Compound  Space group  Case  Theory  Remark  Result  expt.
In$_4$P$_2$AsSb  P$\bar{4}$m2  (001) biaxial strain, ε = -1.5%  PW91  -  energy relative to the unstrained cell 3.516 meV/atom; mean in-plane stress, positive in tension -1.149 GPa  -
TiWSi$_2$  R$\bar{3}$m  -  DFT (PBE)  -  volume 16.0 Å³ per atom  -
hexagonal-diamond germanium  P6$_3$/mmc  -  DFT (PBE)  -  lowest optical phonon at the zone centre (negative if imaginary) 52.21 cm⁻¹  -
ThRh2Si2  I4/mmm  +2.4% biaxial strain in the (100) plane, other dimensions held  DFT (r2SCAN)  -  lowest optical phonon at the zone centre (negative if imaginary) 100.0 cm⁻¹  -
NiPdPtFe  Pmmm  under biaxial strain of +1.5% in the (010) plane, other dimensions fixed  DFT (PBEsol)  doubtful  energy relative to the unstrained cell 8.311 meV/atom  -
Al$_2$GaB$_3$N$_6$  P3m1  +3% shear, axes [11$\bar{2}$0] and [1$\bar{1}$00]  DFT (r2SCAN)  -  mean distance to the nearest neighbour 1.649 Å; shortest distance from Al to its first shell of neighbours 1.798 Å; longest distance from Al to its first shell of neighbours 1.878 Å  -
HfPbO$_2$S  P4/mmm  -  PET-OMat-S (machine-learned potential)  without LO-TO splitting  highest zone-center phonon 465 cm⁻¹  -
Mo3Ir  Pmm2  on the lattice of Ru3Ir  revPBE  -  theoretical band gap 0.00 eV  unstrained Mo3Ir (Pm-3n): band gap 0 eV (a metal, no gap)
VNbTi$_2$S$_8$  Pmmm  +1.5% shear, axes [010] and [100]  SCAN  -  density of states within about 0.4 eV of the Fermi level 0.370 states/eV per atom; spin polarisation near the Fermi level 51.13 %; largest spin moment on one atom 1.428 μB  -
layered perovskite Sr2RuO4  I4/mmm  -  DFT (PBE)  -  magnetic moment 0.05 μB per atom  -
w-aluminum nitride  -  at the lattice parameters of WN  MACE-MPA-0 (machine-learned potential)  -  lowest optical phonon at the zone centre (negative if imaginary) -74.76 cm⁻¹  -
Zn$_4$MgO$_5$  R3m  under 5 GPa  DFT (PBE)  -  hole mass (harmonic mean over directions) 0.545 m_e  -
Ag$_3$InO$_2$  R$\bar{3}$m  under 7.5 GPa  PET-OMat-S (machine-learned potential)  without LO-TO splitting  highest zone-center phonon 528 cm⁻¹  -
ReMo  P3m1  -  RPBE  doubtful: it includes the strain energy of another functional's geometry  formation energy 0.21 eV per atom  -
AgNaSe  P4/nmm  -  DFT (r2SCAN)  doubtful  lowest optical phonon at the zone centre (negative if imaginary) 46.22 cm⁻¹  -
GeBiSbTe4  No. 3  -  DFT (PBE)  -  formation energy -0.06 eV per atom  -
TlAgTiMg  F$\bar{4}$3m  at the lattice parameters of MgHfAgTl  DFT (PBEsol)  -  magnetic moment 0.09 μB per atom  -
Pb2ZrTiO6  P4/mmm  started as P4/mmm  SevenNet-l3i5 (machine-learned potential)  -  elastic constant C44 69.08 GPa; Poisson's ratio (Hill average) 0.293; longitudinal speed of sound in a polycrystal 5.824 km/s; transverse speed of sound in a polycrystal 3.151 km/s; elastic Debye temperature 437.6 K  -
Nb$_5$Ge$_3$  I4/mcm  (110) biaxial strain, ε = -3%  DFT (PBE)  -  theoretical band gap 0.00 eV  unstrained Nb5Ge3 (I4/mcm): band gap 0 eV (a metal, no gap)
SnTiPbSrO$_6$  Pmm2  under biaxial strain of +3% in the (001) plane, other dimensions fixed  DFT-LDA  doubtful  energy relative to the unstrained cell 25.86 meV/atom  -
AlGa$_2$P$_3$  Cmc2$_1$  (100) biaxial strain, ε = +1.6%  GFN1-xTB (tight binding)  -  volume 22.6 Å³ per atom  -
CdZnLi$_2$P$_2$  P$\bar{4}$m2  ε_[100] = -1%, uniaxial  HSE06@PBE  -  theoretical smallest direct gap 1.730 eV  -
YScAl4N6  Cm  -1.5% biaxial strain in the (001) plane  DFT (PBE)  -  volume 10.2 Å³ per atom  -
NiZnTi2O6  R3  -2% uniaxial strain along [1-100]  SevenNet-0 (machine-learned potential)  -  volume 10.5 Å³ per atom  -